{"formula": "Cu2In3", "sg": "P-3m1", "xc": "r2SCAN", "ΔEf [eV atom⁻¹]": 0.01}
{"formula": "BiSb3S6", "sg": "Cm", "xc": "LDA", "ΔEf [eV atom⁻¹]": -0.48}
{"formula": "Ti2Sn", "sg": "P6_3/mmc", "xc": "HSE06", "remark": "doubtful: it includes the strain energy of another functional's geometry", "ΔEf [eV atom⁻¹]": -0.38}
{"formula": "PtAu", "sg": "P6_3/mmc", "xc": "SG4", "ΔEf [eV atom⁻¹]": 0.05}
{"formula": "Au2Al", "sg": "Cmmm", "xc": "PET-MAD-S 1.6 (machine-learned potential)", "ΔEf [eV atom⁻¹]": -0.21, "experimental value": "Au2Al (γ): formation enthalpy = -104.7 kJ/mol"}
{"formula": "CrB-type SrSi", "xc": "optB88-vdW", "ΔEf [eV atom⁻¹]": -0.61, "experimental value": "formation enthalpy = -103.4 kJ/mol (powder, 298 K, Knudsen effusion mass spectrometry and weight loss)"}
{"formula": "Al2GeSi", "sg": "Cm", "xc": "rSCAN", "remark": "doubtful: it includes the strain energy of another functional's geometry", "ΔEf [eV atom⁻¹]": 0.22}
{"formula": "Lu2AlGaW2O12", "sg": "P-3", "xc": "PBEsol", "ΔEf [eV atom⁻¹]": -2.60}
{"formula": "Mg3MnFe2Pt6", "sg": "Cmmm", "xc": "BEEF-vdW", "remark": "not the ground state", "ΔEf [eV atom⁻¹]": -0.54}
{"formula": "SrInS2Cl", "sg": "C2/m", "xc": "PBEsol", "ΔEf [eV atom⁻¹]": -1.36}
{"formula": "HfNbTi2N4", "sg": "I4/mmm", "xc": "r2SCAN", "ΔEf [eV atom⁻¹]": -1.71}
{"formula": "Ca2AuAg", "sg": "P4/mmm", "xc": "r2SCAN", "ΔEf [eV atom⁻¹]": -0.55}